Simulation summary

When WCo3 (P63/mmc) is measured, the volume is 11.69 Å³/atom (diffraction).
Task: estimate the EAM (force field) result for chi-WCo3.
Answer: volume 12.1 Å³/atom

Q: What does PW91 give for N incorporated on the C sublattice (N_C) (next to 3 Hf and 3 Ti) in Hf2TiC3 in P-3m1 (1-in-12 replacement) (remark: doubtful: it includes the strain energy of another functional's geometry)?
A: The substitution energy is -2.03 eV.

Q: What does WC give for the (11-20) facet of InGa3C3 in P-6m2 (6.9 Å thick film) (remark: doubtful: it includes the strain energy of another functional's geometry)?
A: The surface energy is 1.50 J/m2.

Task: estimate the LDA result for the neutral Cd vacancy (V_Cd) in cubic CdTe in F-43m (32-atom host supercell) (remark: doubtful: the moment doesn't fit the electron count, so bands are partly filled on this k-mesh).
Answer: net spin moment of the cell 0.507 μB and largest spin moment on one atom 0.028 μB

Q: What does r2SCAN give for the (010) facet of YCN in C2/m (7.4 Å thick film)?
A: The electron affinity is 2.45 eV.

Q: What does PBEsol+D3(BJ) give for the (10-10) facet of Cu2Al3 in P-3m1 (10.8 Å thick film) (remark: doubtful: it includes the strain energy of another functional's geometry)?
A: The surface energy is 2.19 J/m2.

Q: What does CHGNet 0.3.0 (machine-learned potential) give for the (10-10) facet of merenskyite (PdTe2) (10.6 Å thick film)?
A: The surface energy is 0.17 J/m2.

Q: What does RPBE+D3 give for ordered GaP0.375As0.25Sb0.375 in Pm?
A: The calculated gap between filled and empty levels is 0.000 eV.

Task: estimate the PBEsol result for I substituting for Se (next to 3 W) in TaWSe4 in P-6m2 (1 in 16) (remark: doubtful: it includes the strain energy of another functional's geometry).
Answer: substitution energy 1.07 eV

Experiment gives SiO2 (amorphous) an electron affinity of 0.9 eV (300 K, approximate).
Q: What does HSE03 give for the (0001) facet of quartz (SiO2) in P3121 (5.5 Å thick film)?
A: The electron affinity is 4.61 eV.

Task: estimate the LDA result for a neutral Ge vacancy (site 2 of 7) in SnGe7Si4 in P3m1 (36-atom cell).
Answer: calculated gap between filled and empty levels 0.000 eV

Experiment gives Ge (Fd-3m) a bulk modulus of 77.2 GPa.
Task: estimate the PET-OMAD-S (machine-learned potential) result for Ge-I.
Answer: bulk modulus 63 GPa

Q: What does CHGNet 0.3.0+D3(BJ) (machine-learned potential) give for WMo2S6 in Cm?
A: The volume is 17.5 Å³/atom.

Q: What does PBEsol give for N incorporated on the O sublattice (N_O) (site 2 of 4) in HfNbTi2O8 in Cmm2 (1-in-16 replacement)?
A: The lattice constant a is 6.623 Å, the lattice constant b is 6.680 Å, the lattice constant c is 6.083 Å, the mean distance from the doped site to its 3 nearest neighbours is 1.965 Å and the change in volume per atom is -0.031 %.

Q: What does PET-OMAD-S (machine-learned potential) give for RuIrSi2 in P4/mmm (remark: doubtful: the cell is unstable against strain in DFT)?
A: The elastic constant C11 is 276.1 GPa, the elastic constant C12 is 285.1 GPa, the elastic constant C13 is 208.0 GPa, the elastic constant C33 is 364.2 GPa and the elastic constant C44 is 89.27 GPa.

Q: What does PBE+D3(BJ) give for a free-standing 2D crystal of In4Ga2TeSe5 in Cm (1 ML)?
A: The cleavage energy is 0.31 J/m2.

Task: estimate the MACE-MPA-0 (machine-learned potential) result for MoCrSiGe in P21.
Answer: formation energy -0.22 eV/atom

Task: estimate the PET-MAD-S 1.6 (machine-learned potential) result for ordered Al0.25Ga0.75As in P-4m2.
Answer: volume 22.9 Å³/atom

Q: What does PBE give for the (001) facet of MnP-type NiSi (11.2 Å thick film)?
A: The surface energy is 1.90 J/m2.

Task: estimate the LDA result for CaPd2Si2 in I4/mmm.
Answer: density of states within about 0.2 eV of the Fermi level 0.510 states/eV per atom

Task: estimate the BLYP result for the (11-20) facet of Pb4SnS2Te3 in R-3m (4.4 Å thick film).
Answer: ionization potential 4.36 eV

Task: estimate the PBE+D3(BJ) result for the (11-20) facet of ordered Ga0.4Al0.6As0.8Sb0.2 in R3m (8.3 Å thick film).
Answer: ionization potential 4.96 eV

Task: estimate the LDA result for YCl3 in C2/m (remark: doubtful).
Answer: electron effective mass 1.37 m_e

Task: estimate the PBE result for CdZn5S3Se3 in Cm.
Answer: calculated band gap 1.26 eV